DFT results

Sc2CoRh3Sn2 (Fmmm) by DFT (r2SCAN) => formation enthalpy -0.7 eV/atom
PbAgCs₂Cl₆ (I4/m, tetragonal), Vac_Pb⁰ center, 40-site supercell by DFT (r2SCAN) => mean outward displacement of first-shell atoms from the defect site 0.220 Å, maximum atomic displacement in the host lattice 0.221 Å
TaNbMnB4 (Imm2) by DFT (r2SCAN) => V/N 10 Å³/atom
zinc telluride, Pd_Zn center, 1/16 substitution by DFT-PBEsol => energy of substitution 1.5 eV
(100) ZrSc₂YSb₂ surface (I4mm, tetragonal), 4.2 Å thick film by SCAN+rVV10 => vacuum work function 3.5 eV
GaSH (P1, triclinic), As_S center (site 1 of 2), 1/8 substitution by r2SCAN+D3(BJ) => total magnetization of the cell 1 μB, largest single-site spin moment (m_max) 0.249 μB
θ-Al2O3 (C2/m), Rh substituting for Al (6-fold site), 1 in 24 by DFT-PBEsol => energy of substitution 6.3 eV
AuCuSn2 (R-3), (11-20) surface, 11.0 Å film by DFT (r2SCAN) => vacuum work function 4.5 eV
platinum (I4/mmm, tetragonal) by DFT (r2SCAN) => unit-cell parameter a 2.782 Å, c lattice constant 3.953 Å
TaPd2Au6 (C2/m), (100) surface, 11.7 Å film by DFT (r2SCAN) => nearest-neighbor distance averaged over all atoms 2.775 Å, geometric slab thickness excluding atomic radii 10.70 Å, minimum interatomic distance 2.710 Å
UCuBi2 (P4/nmm), (100) surface, 6.8 Å film by mTASK (remark: not the ground state) => D(E) averaged from about 0.2 eV below to about 0.2 eV above E_F 0.686 states/eV per atom, electron spin polarization in an energy window around E_F 52.08 %, largest single-site spin moment (m_max) 2.766 μB
(010) Sn₂Ti surface (Fddd, orthorhombic), 9.7 Å thick film by DFT (r2SCAN) => nearest-neighbor distance averaged over all atoms 2.805 Å, geometric slab thickness excluding atomic radii 8.294 Å, minimum interatomic distance 2.708 Å
(100) strontium zinc oxide surface (Pnma, orthorhombic), 11.6 Å thick film by HSE03 (remark: doubtful: the cells may differ in a second way, such as a distortion that only some of them made, so their differences needn't come from the stated change) => theoretical smallest valence-to-conduction band gap at the same k-point 2.365 eV [measured: SrZnO2 (Pnma): band gap = 3.95 eV (nanostructure, optical absorption edge)]
Zr3Nb2N5 (C2/m), neutral Nb-on-Zr antisite (site 1 of 2), 30-atom cell, from the pure elements by rev-vdW-DF2 (remark: doubtful: it includes the strain energy of another functional's geometry) => formation energy 1.6 eV
Lu₈O₈H₅F₃ (R3m, rhombohedral) by DD-RSH-CAM+SOC => theoretical energy gap 6.4 eV
ZnCu₃Ca₂Ge₄ (P4̄m2, tetragonal), Caᵢ⁰ center, 30-site supercell by hybrid DFT (HSE06) => D(E) averaged from about 0.4 eV below to about 0.4 eV above E_F 0.249 states/eV per atom
Bi₂Sb₂S₃Se₃ (Pmc2₁, orthorhombic), nanosheet, 1 ML by DFT-PBEsol (remark: doubtful) => ionisation energy 5.4 eV
Ta4Al2CN (P-3m1), P substituting for N, 1 in 4 by DFT (LDA) => D(E) averaged from about 0.4 eV below to about 0.4 eV above E_F 0.333 states/eV per atom
B2 PdCu (Pm-3m) by vdW-DF3-opt2 => D(E) averaged from about 0.4 eV below to about 0.4 eV above E_F 1.113 states/eV per atom
Zr₂Hf₃C₂N₃ (Cm, monoclinic) by DFT (r2SCAN) => D(E) averaged from about 0.4 eV below to about 0.4 eV above E_F 0.233 states/eV per atom
Hf₄ScN₅ (R3̄m, rhombohedral), Vac_N⁰ center (site 2 of 3), 30-site supercell by hybrid DFT (HSE06) => D(E) averaged from about 0.4 eV below to about 0.4 eV above E_F 0.238 states/eV per atom
ZnFe₄Ta (F4̄3m, cubic), Sc_Ta center, 1/4 substitution by DFT (r2SCAN) => unit-cell parameter a 6.774 Å, ⟨d_NN⟩ (dopant site, 16-fold coordination) 2.862 Å, volumetric strain based on volume per atom 1.797 %
Au₂Cu₃Pd₃ (Cmmm, orthorhombic) by PET-OMAD-S (machine-learned potential) => V/N 14 Å³/atom
BiTi₂ (I4/mmm, tetragonal), Pb_Bi center, 1/10 substitution by DFT (r2SCAN) => energy of substitution 0.4 eV